DFT results

crystal  symmetry  case  method  remark  result  observed
NiAs-type IrSn  -  +0.5% equibiaxial strain in (11-20)  DFT (PBEsol)  -  volume 19 Å3/atom  unstrained IrSn (P63/mmc): volume 19.05 Å³/atom (diffraction)
ScZnRhO4  Imma  -0.75% biaxial strain in the (100) plane  DFT (r2SCAN)  doubtful  static εr 13  -
YInS₃  Pnma, No. 62  -  DFT (PBEsol)  -  heat of formation -1.3 eV/atom  -
Ti₆PdSn  Pm-3, No. 200  -  PET-MAD-S 1.6 (machine-learned potential)  -  volume 17 Å3/atom  -